Simulation summary

FeGe2 (space group I4/mcm), +2.4% biaxial strain in the (110) plane by OFR2 -> theoretical band gap 0.0 eV; vs experimental value: unstrained FeGe2 (I4/mcm): band gap = 0 eV (metallic, no gap)
SC16 GaAs (space group #205), +1% uniaxial strain along [001] by hybrid DFT (HSE06) -> volume 21 Å³ per atom; vs experimental value: unstrained GaAs (F-43m): volume = 22.59 Å³/atom (diffraction)
YLa₄Si₂O₁₂ (space group #8) by DFT (r2SCAN) -> theoretical band gap 0.0 eV
ZrCo₂Sc (space group #225) by PET-OMat-S (machine-learned potential) -> formation energy -0.4 eV per atom
AuAgIr₂Y₄C₂ (space group #139) by TPSS -> density of states within about 0.2 eV of the Fermi level 0.319 states/eV per atom
Ba3B2Ti3O12 (space group P-62m) by DFT (PBEsol) (remark: without LO-TO splitting) -> highest zone-center phonon 1320 cm⁻¹
Tl₂CsI₃ (space group #164) by DFT (r2SCAN) -> hole mass (harmonic mean over directions) 1.229 m_e
SnSi₄O₉ (space group #5) by DFT (r2SCAN) -> highest zone-centre vibration of the computed cell 1105 cm⁻¹